DFT results

Pb<sub>2</sub>InO<sub>3</sub>F [P4/nmm] was studied in HISS (remark: without LO-TO splitting), where its highest optical phonon frequency at Γ equals 664 cm⁻¹.

In the lab, SrZnO2 (Pnma) shows a band gap of 3.95 eV (nanostructure, optical absorption edge). SrZnO<sub>2</sub> [R-3m] was studied in vdW-DF, where its theoretical band gap E<sub>g</sub> equals 2.20 eV.

PtNiCuRu [Pmmm] was studied in vdW-DF-cx, where its density of states within about 0.4 eV of the Fermi energy equals 1.527 states/eV per atom.

Within PBEsol, CsSrCO3F [P-6m2] (+0.75% biaxial strain in the (11-20) plane) is found to have a theoretical band gap E<sub>g</sub> of 4.35 eV.

Measurements on MgSO4 (Cmcm) find a formation enthalpy of -2.2195 eV/atom (298 K). Within PBEsol, alpha-MgSO<sub>4</sub> is found to have a heat of formation of -2.08 eV per atom.

Within MGGAC, ordered BaSe<sub>0.75</sub>Te<sub>0.25</sub> [Pmmm] (remark: doubtful) is found to have an electron effective mass of 0.42 m_e.

Within PBEsol, BaAg<sub>2</sub>Si<sub>2</sub> [I4/mmm] (biaxial ε<sub>∥</sub> = -1%, (110) plane) (remark: without LO-TO splitting) is found to have a highest optical phonon frequency at Γ of 360 cm⁻¹.

Within HSE06, YFeB2O6 [R-3] (remark: not the ground state) is found to have a volume per atom of 10.3 Å³ per atom.

LaClBrI [R3m] was studied in PET-MAD-S 1.6+D3(BJ) (machine-learned potential), where its heat of formation equals -2.32 eV per atom.

Within PBEsol+SOC, Lu<sub>3</sub>Ni<sub>2</sub>O<sub>6</sub> [I4/mmm] (with the lattice vectors of La<sub>3</sub>Ni<sub>2</sub>O<sub>6</sub>) (remark: doubtful) is found to have a magnetic moment per atom of 0.02 μB/atom.

Within HSE06, B2 RhIn (biaxial ε<sub>∥</sub> = +1.6%, (110) plane) is found to have a lowest zone-center optical phonon frequency (negative if imaginary) of 150.8 cm⁻¹.

TiNbCoSi<sub>2</sub> [I-4m2] (under 2.5 GPa pressure) was studied in LDA, where its density of states within about 0.2 eV of the Fermi energy equals 1.062 states/eV per atom, its spin polarization near E<sub>F</sub> equals 6.63 % and its maximum site-projected spin moment equals 0.857 μB.

Within HSE06, SrZnSn [P6<sub>3</sub>/mmc] is found to have a density of states within about 0.2 eV of the Fermi energy of 0.139 states/eV per atom, a Hill-averaged shear modulus G<sub>H</sub> of 32.80 GPa, a Young's modulus (Voigt–Reuss–Hill average) of 77.59 GPa, a ν<sub>H</sub> of 0.183, a polycrystalline longitudinal sound velocity of 4.001 km/s and a shear sound speed (polycrystalline) of 2.493 km/s.

Within PET-MAD-S 1.6 (machine-learned potential), GaB2As2Sb [P3m1] is found to have a second-order elastic constant C<sub>44</sub> of 57.27 GPa, a ν<sub>H</sub> of 0.212, a Vickers hardness H<sub>V</sub> from an empirical formula of 10.39 GPa, a polycrystalline longitudinal sound velocity of 5.816 km/s, a shear sound speed (polycrystalline) of 3.518 km/s and a Debye temperature Θ<sub>D</sub> from the average sound velocity of 441.2 K.

Ga<sub>3</sub>Al<sub>2</sub>N<sub>4</sub>P [Cm] (biaxial ε<sub>∥</sub> = -2%, (010) plane) was studied in HSE06, where its theoretical band gap E<sub>g</sub> equals 1.71 eV.

Within r²SCAN, ordered FrMnBr<sub>0.5</sub>Cl<sub>2.5</sub> [Amm2] (remark: not the ground state; doubtful) is found to have a hole effective mass (harmonic mean over directions) of 1.865 m_e.

Within r2SCAN+SOC, Cs<sub>2</sub>TlInBr<sub>4</sub> [P2/m] is found to have a heat of formation of -1.49 eV per atom.

Within PBEsol, BiTeS [C2/m] (+3.6% uniaxial strain along [010]) is found to have a mean transverse strain ε<sub>trans</sub> of -1.120 %.

In4AlSb5 [I-4m2] was studied in LDA (remark: doubtful: it includes the strain energy of another functional's geometry), where its heat of formation equals -0.08 eV per atom.

Pt2Ni4AlGe5 [I4/mmm] was studied in HSE06, where its density of states within about 0.4 eV of the Fermi energy equals 0.297 states/eV per atom.

Within HSE06, SrPtCuZn [R3m] (ε = +2.4% along [1-100], all other strain components zero) is found to have a density of states within about 0.2 eV of the Fermi energy of 0.358 states/eV per atom, a mean Fermi velocity ⟨v<sub>F</sub>⟩ of 7.219 10⁵ m/s, a total energy per atom referenced to zero strain of 4.563 meV atom⁻¹ and an applied uniaxial stress (σ > 0 for tension) of 2.743 GPa.

Within SevenNet-l3i5 (machine-learned potential), TlInZnSiTe4 [I222] (+1.5% uniaxial strain along [100]) (remark: without LO-TO splitting) is found to have a highest optical phonon frequency at Γ of 326 cm⁻¹.

RbAgSb<sub>2</sub>S<sub>4</sub> [C2] was studied in r²SCAN, where its mean Ag-site bond distance (CN = 6) equals 3.102 Å.

Within PBEsol, CuCoP [P4/nmm] is found to have a density of states within about 0.2 eV of the Fermi energy of 0.766 states/eV per atom, a spin polarization near E<sub>F</sub> of 4.42 % and a maximum site-projected spin moment of 0.116 μB.